Simulation summary

SevenNet-0 (machine-learned potential) run on Nb6WPd (I4/mmm, tetragonal) finished: incompressibility = 200 GPa
rSCAN run on PdNiIn2Bi (P3m1) (remark: doubtful: it includes the strain energy of another functional's geometry) finished: ΔE_f = -0.17 eV/atom
rVV10 run on C10H14O4Pt (P-1, triclinic), (001)-plane biaxial strain: -2.4% finished: theoretical E_g^dir = 2.251 eV
r2SCAN run on Gd2Cu2In (P4/mbm, tetragonal) finished: ΔE_f = -0.39 eV/atom
PBEsol run on TaMnIr6 (P4/mmm, tetragonal), up-up-down spin configuration (remark: doubtful) finished: energy relative to the ferromagnetically initialized state = 56.31 meV per Mn atom
r2SCAN run on Ca3Sc2O7 (I4/mmm) finished: ΔE_f = -2.96 eV/atom
PBEsol run on Cr2Fe5Pd3 (P2/m), +1.12% shear strain between [001] and [010] (remark: doubtful) finished: density of states within about 0.2 eV of the Fermi energy = 0.993 states/eV per atom, degree of spin polarisation around E_F = -20.24 %, highest spin moment of any atom = 2.857 μB, E_strain = 0.391 meV/atom, τ = 0.911 GPa
HSE06 run on PbTi2SnO6 (Amm2, orthorhombic), [100] axis strained uniaxially by -1.5% finished: atomic volume = 13.6 Å3/atom
MS-B86bl run on Ga4As3Sb (R3m), on the lattice of In4As3Sb finished: theoretical band gap = 0.00 eV [experiment: GaAs0.75Sb0.25 (alloy, F-43m): band gap 1.08 eV (film, 300 K, photoemission)]
PBEsol run on Bi5As4Te (Immm, orthorhombic) finished: ΔE_f = -0.01 eV/atom
MACE-MPA-0 (machine-learned potential) run on Sc2RuIr (Fm-3m) finished: atomic volume = 16.6 Å3/atom
HSE06 run on Y5Te7 (C2/m, monoclinic) finished: density of states within about 0.4 eV of the Fermi energy = 0.224 states/eV per atom
HSE03 run on Mn2PbAl (P4/mmm) finished: density of states within about 0.2 eV of the Fermi energy = 0.551 states/eV per atom, degree of spin polarisation around E_F = -46.66 %
PBEsol+DMFT run on CrPt5P (P4/mmm, tetragonal) finished: largest long-lived d-shell local moment in the paramagnetic state = 3.647 μB, largest instantaneous d-shell magnetic moment = 3.858 μB
OFR2 run on Cu4ZrS4 (I-42m, tetragonal) finished: ΔE_f = -0.66 eV/atom
LDA run on PtGa (R-3m, rhombohedral) finished: ΔE_f = -0.52 eV/atom [experiment: PtGa (P213): formation enthalpy -114.6 kJ/mol (298 K, direct synthesis calorimetry)]